First-principles data

Q: What does HSE give for Lu<sub>2</sub>O<sub>2</sub>Te [P-3m1] (-0.5% biaxial strain in the (10-10) plane) (remark: without LO-TO splitting)?
A: The highest zone-center phonon is 482 cm-1.

Task: estimate the LDA result for bismuth selenochloride [P3m1] (remark: without LO-TO splitting).
Answer: highest zone-center phonon 193 cm-1

Task: estimate the r²SCAN result for infinite-layer CaCuO<sub>2</sub> (-1% uniaxial strain along [100]) (remark: without LO-TO splitting).
Answer: highest zone-center phonon 634 cm-1
Measurements on CaCuO2 (infinite-layer, P4/mmm) find a highest zone-centre phonon of 573 cm⁻¹ (film, 300 K, infrared reflectivity).

Q: What does r²SCAN give for In<sub>4</sub>P<sub>2</sub>AsSb [P-4m2] (remark: without LO-TO splitting)?
A: The highest zone-center phonon is 310 cm-1.

Task: estimate the r²SCAN result for BaCaNi<sub>2</sub>Si<sub>2</sub> [P4mm] (remark: without LO-TO splitting).
Answer: highest zone-center phonon 357 cm-1

Task: estimate the GGA-PBEsol result for rhombohedral BaSrHf₂O₆ [R3] (at 5 gigapascals) (remark: without LO-TO splitting).
Answer: highest zone-center phonon 690 cm-1

Task: estimate the MEAM (force field) result for Cr3Si-type Ti<sub>3</sub>Pt (-1% biaxial strain in the (111) plane) (remark: without LO-TO splitting).
Answer: highest zone-center phonon 375 cm-1

Task: estimate the EAM (force field) result for Zr<sub>2</sub>Fe [Cmcm] (remark: without LO-TO splitting).
Answer: highest zone-center phonon 270 cm-1